Calculations on ordered Cd0.5Hg0.5O (P4/mmm, No. 123) with LDA yield a theoretical E_gap of 0.00 eV. Calculations on delta-gallium monoselenide (+1.2% biaxial strain in the (0001) plane) with CHGNet 0.3.0+D3(BJ) (machine-learned potential) yield an energy difference ΔE with respect to the unstrained lattice of 1.886 meV/atom and an average of the two in-plane principal stresses (tension taken as positive) of 1.065 GPa. Calculations on an isolated sheet of cobalt dibromide (on the lattice of CoCl2) with HSE06 yield a net magnetic moment μ of 1.00 μ_B/atom. Calculations on BiSb2Se3 (P3m1, No. 156) with revPBE+D3(BJ) (remark: doubtful: it includes the strain energy of another functional's geometry) yield an E_f of -0.28 eV atom⁻¹. Calculations on Pb4S2SeTe (Pm, No. 6) with rev-vdW-DF2 (remark: doubtful) yield an orientationally averaged effective hole mass (harmonic average) of 0.299 mₑ. With PET-OMat-S (machine-learned potential), we obtain for W2CoGe3Si3 (I4mm, No. 107) a softest optical mode frequency at q = 0 (negative if unstable) of 59.60 cm^-1. With PBE, we obtain for cubic barium titanium oxide (Pm-3m, No. 221) (+1.2% biaxial strain in the (001) plane) an electron effective mass m* of 0.61 mₑ. Experiment gives BaTiO3 (P4mm) an electron mass of 6.5 m_e (n-type). Calculations on ordered GeS0.25Se0.75 (Pm, No. 6) (-2% biaxial strain in the (001) plane) with HSE06@PBE yield a theoretical lowest direct bandgap of 1.187 eV. Calculations on rutile VO2 (P42/mnm) with TPSS yield a density of states N(E) averaged over approximately E_F ± 0.2 eV of 0.479 states/eV per atom, a spin polarisation of the electronic states near the Fermi level of 100 % and a largest atomic spin magnetic moment of 0.886 μB. With PBE, we obtain for MgZn2O3 (P-3m1) (at 9 GPa) a softest optical mode frequency at q = 0 (negative if unstable) of 127.8 cm^-1 and an average ε_∞ of 4.367. Calculations on Nb3ZrHfCN4 (Imm2, No. 44) with LDA yield a density of states N(E) averaged over approximately E_F ± 0.2 eV of 0.414 states/eV per atom. With r2SCAN, we obtain for zinc-blende SiGe (F-43m) (+2% uniaxial strain along [111]) (remark: without LO-TO splitting) a highest optical phonon frequency at Γ of 411 cm^-1. As measured, Si0.5Ge0.5 (diamond-type random alloy, Fd-3m) has a highest zone-centre phonon of 490 cm⁻¹ (film, 300 K, Raman scattering).